K2PtIrTe4 (P-3m1) was studied in r2SCAN, where its energy of formation equals -0.63 eV per atom.

Within PBE, ErNiGe (Pnma) (remark: 4f moments left out) is found to have a net moment of 0.00 μB per atom.

half-Heusler CoHfSb was studied in PBE, where its volume equals 18.6 Å³ per atom.

V2O5 (#63) was studied in DD-r²SCANH, where its excess of the least direct gap over the band gap by DD-r2SCANH equals 0.12 eV.

Within HSE06, AlCu2BS4 (#31) is found to have a calculated least direct gap of 2.81 eV.

Within HSE06, KBaYF6 (P-6) is found to have an energy of formation of -3.90 eV per atom.

Within r2SCAN, Eu2H2S (#164) is found to have an energy of formation of -1.37 eV per atom.

Li4CrN3 (C2/m) was studied in r2SCAN, where its volume equals 9.9 Å³ per atom.

Within optB86b-vdW, ScHoO3 (#63) (remark: 4f levels left out) is found to have a calculated band gap of 2.25 eV. Experiment gives ScHoO3 (Pnma) an optical gap of 5.95 eV (extrapolated as a direct gap, at an unstated temperature, by spectroscopic ellipsometry, on a film).

Within r2SCAN, Cr2YGe2 (#139) is found to have a net moment of 0.00 μB per atom.

Ta2AgKO6 (#225) (start: r²SCAN) was studied in GW (G0W0@r²SCAN), where its calculated band gap equals 3.81 eV.

Within r2SCAN, Li2SiO3 (#20) is found to have a net moment of 0.00 μB per atom.

Within LDA against the same mixture, Bi2Ge3Te6 (#166) (compare: mixture) is found to have an energy in LDA above the mixture of its competing phases of -27 meV per atom.

Within r²SCAN+U, FeCuF6 (#148) is found to have a volume of 11.9 Å³ per atom.

Within r²SCAN+rVV10, GeF2 (#60) is found to have an energy of formation of -2.18 eV per atom. As measured, GeF2 (P212121) has a formation enthalpy of -157.35 kcal/mol (298 K).

Within r2SCAN, Re5V3B4 (#1) is found to have a volume of 11.1 Å³ per atom.

Within r²SCAN+U, FePO4 (#9) is found to have a largest atomic moment of 3.85 μB, a magnetisation of 0.00 T and a lead of parallel spins over the best other order of -15 meV per magnetic atom. Experimentally, FePO4 (Pnma) has an ordered moment of 4.15 μB (for Fe, at 2 K, by neutron diffraction, on a powder).

Tl2Cu2MgO4 (I4/mmm) was studied in r²SCAN+rVV10, where its energy of formation equals -1.10 eV per atom.

Rb2PoF6 (#225) was studied in PBE0, where its volume equals 21.8 Å³ per atom.

Cu4KSe4 (#65) was studied in r²SCAN+rVV10, where its calculated band gap equals 0.00 eV.

Within HSE06, MgBaN2H2 (#140) is found to have a calculated band gap of 2.90 eV.

Within r²SCAN+rVV10, Gd2NBr2 (#156) is found to have an energy of formation of -1.94 eV per atom.

V4La3O12 (#204) was studied in PBE, where its largest atomic moment equals 0.62 μB, its magnetisation equals 0.00 T, its size of the spin polarisation at Fermi level equals 0.0 % and its lead of parallel spins over the best other order equals -24.3 meV per magnetic atom.

Within r²SCAN linear response, OsLiBrF5 (#85) (transition: Néel) is found to have a Curie-Weiss temperature by linear response of -92 K, a magnon bandwidth by linear response of 14 meV and a magnon speed by linear response of 5.4 km/s.